With PET-MAD-S 1.6 (machine-learned potential), we obtain for ilmenite CdSnO3 [R-3] (+1.2% uniaxial strain along [1-100]) a total energy per atom referenced to zero strain of 1.033 meV per atom and a σ_uniaxial (tensile > 0) of 2.113 GPa.
Calculations on Ni3In2Bi [P63/mmc] with MACE-MPA-0 (machine-learned potential) yield an E_f of -0.1 eV per atom.
Calculations on SrGa2PtO6 [R-3] with GGA-PBEsol yield a S-wave velocity of the polycrystalline material of 2.913 km/s and a Debye temperature from elastic wave velocities of 405.8 K.
With r²SCAN, we obtain for LaZrNbO6 [P-31c] (constrained to the LaTiNbO6 lattice) a Debye temperature from elastic wave velocities of 429.5 K.
Calculations on CaS2C2O6F6 [R-3] (biaxial ε_∥ = -1.2%, (0001) plane) with GW (G0W0@HSE06) yield a theoretical minimum vertical band gap of 10.94 eV.
With SCAN+rVV10, we obtain for C14H10N2 [P21/c] an atomic volume of 9 Å3/atom. When it is measured, the volume is 9.51 Å³/atom (296 K, diffraction).
Calculations on MgNb2Pt9 [P4/mmm] with r²SCAN yield an E_f of -0.7 eV per atom.
With HSE, we obtain for LiLa2CuO2S2 [P-4m2] an atomic volume of 17 Å3/atom.
Calculations on Hf2Co3Si [P63/mmc] with PBEsol+SOC yield a density of states N(E) averaged over approximately E_F ± 0.4 eV of 0.836 states/eV per atom.
Calculations on La2Y3LuO9 [P3m1] with LAK yield a theoretical minimum vertical band gap of 4.633 eV.
Calculations on C7H5NO5 [P-1] (biaxial ε_∥ = +0.8%, (100) plane) with PET-OMat-S+D3(BJ) (machine-learned potential) yield an atomic volume of 10 Å3/atom. Measurements on unstrained C7H5NO5 (P-1) find a volume of 9.91 Å³/atom (120 K, diffraction).
Calculations on In4Sb2Se9 [Cm] with r2SCAN+rVV10 (remark: doubtful: it includes the strain energy of another functional's geometry) yield an E_f of -0.5 eV per atom.
Calculations on NbW2Ge2Si4 [Fmm2] (uniaxial strain ∥ [010]: -0.75%) with r²SCAN yield a cell parameter a of 4.638 Å, a b-axis lattice constant of 7.975 Å, a unit cell dimension c of 13.89 Å, a mass per unit volume of 9.287 g/cm^3, an average nearest-neighbor distance of 2.628 Å and a shortest Si nearest-neighbour distance of 2.607 Å.
Calculations on PdCo2PtIn2 [P3m1] with HSE12s yield a theoretical electronic band gap of 0.0 eV.
With PBEsol+DMFT, we obtain for Ti3Cr2N4 [C2/m] (pressure: 4 GPa) a largest long-lived d-shell local moment in the paramagnetic state of 0.422 μ_B, a max. instantaneous d moment of 1.986 μ_B and a quasi-particle mass in units of the bare band mass of 1.447.
Calculations on Hf3TiO8 [R-3m] (pressure: 8 GPa) with GGA-PBEsol yield an orientationally averaged effective hole mass (harmonic average) of 0.731 m_e.
Calculations on Ti2NbCo6Ni3 [R3m] with r²SCAN yield a density of states N(E) averaged over approximately E_F ± 0.4 eV of 0.939 states/eV per atom.
Calculations on RbKMg2BiSb [Pmm2] with GGA-PBEsol yield an atomic volume of 33 Å3/atom.
Calculations on AgAu3Bi4O8 [Imm2] with r²SCAN yield an E_f of -0.8 eV per atom.
Calculations on BaSrScSbO6 [R3] with HSE (remark: doubtful) yield an orientationally averaged effective hole mass (harmonic average) of 1.394 m_e.
With GGA-PBEsol, we obtain for Fe7Pt3PdNi3 [P4mm] (constrained to the Fe7Co3PdNi3 lattice) an average nearest-neighbor distance of 2.460 Å and a mean Pt-site bond distance (CN = 12) of 2.572 Å.
Calculations on GaAl4BAs6 [P3m1] with GGA-PBEsol yield a bulk modulus B of 76 GPa.
With PET-OMAD-S (machine-learned potential), we obtain for Sc2CuAl3 [P3m1] a lowest Γ-point phonon frequency excluding acoustic modes (imaginary reported as negative) of 126.0 cm-1.
Calculations on TiFePb2O6 [Fm-3m] with TM yield a density of states N(E) averaged over approximately E_F ± 0.2 eV of 0.369 states/eV per atom, a spin polarization around the Fermi energy of -99.70 % and a largest local magnetic moment (spin contribution) of 1.549 μ_B.
With MS-B86bl, we obtain for Mn2NiIn3 [P4/mmm] (biaxial ε_∥ = +3%, (110) plane) a density of states N(E) averaged over approximately E_F ± 0.2 eV of 0.576 states/eV per atom, a spin polarization around the Fermi energy of -37.72 % and a largest local magnetic moment (spin contribution) of 3.485 μ_B.
With r²SCAN, we obtain for Ag2I4BrCl [Pm] an E_f of -0.4 eV per atom.
With GGA-PBEsol, we obtain for RbAg3I6 [Cmmm] (pressure: 6 GPa) an atomic volume of 29 Å3/atom.
Calculations on rock-salt NaF with GGA-PBEsol (remark: without LO-TO splitting) yield a highest optical phonon frequency at Γ of 245 cm-1. In experiments on NaF (Fm-3m), the highest zone-centre phonon is 250.5 cm⁻¹.
Calculations on CsZnCoH6 [P312] (pressure: 3 GPa) with GGA-PBEsol yield a CBM effective mass of 0.80 m_e.
With vdW-DF, we obtain for CuIn2S4 [P63mc] a density of states N(E) averaged over approximately E_F ± 0.4 eV of 0.539 states/eV per atom and a largest local magnetic moment (spin contribution) of 0.000 μ_B.
With GGA-PBEsol, we obtain for Y4Hf3Si3O18 [Cm] (remark: doubtful) a CBM effective mass of 1.39 m_e.
Calculations on La2SnI2 [R-3m] with PET-OMat-S+D3(BJ) (machine-learned potential) yield an E_f of -1.4 eV per atom.